| Formula | Space group | Case | Functional | Remark | Result | lab value |
|---|---|---|---|---|---|---|
| Mn₃Ni₆InGa₂ | P3̄m1, trigonal | +2.4% equibiaxial strain in (0001) | MACE-MPA-0 (machine-learned potential) | - | energy relative to the unstrained cell 13.44 meV/atom; mean in-plane stress, positive in tension 6.727 GPa | - |
| wurtzite AlP | P63mc | +2% biaxial strain in the (0001) plane, other dimensions held | GFN1-xTB (tight binding) | without LO-TO splitting | highest zone-center phonon frequency 344 cm-1 | - |
| BaSnO₃ | P6₃/mmc, hexagonal | - | r2SCAN | - | volume 14.7 Å³/atom | BaSnO3 (Pm-3m): volume 13.87 Å³/atom (diffraction) |
| Sn3Ge5C2 | Imm2 | +3% biaxial strain in the (001) plane | MACE-MPA-0 (machine-learned potential) | - | volume 21.8 Å³/atom | - |
| Sc₂VC₄ | Ibam, orthorhombic | - | PBE | - | lattice constant a 7.730 Å; lattice constant b 8.580 Å; lattice constant c 4.873 Å | - |
| Heusler MnPd₂Sb | Fm3̄m, cubic | - | PBE+D2 | - | net magnetic moment 1.07 μB/atom | saturation moment per atom 1.1 μB (powder) |
| BaSrRu₂O₆ | P4/mmm, tetragonal | -1.5% equibiaxial strain in (001) | PBE | - | volume 12.6 Å³/atom | - |
| Fe₂Co₂Pd₃Ni | P2/m, monoclinic | - | PBE | - | volume 13.0 Å³/atom | - |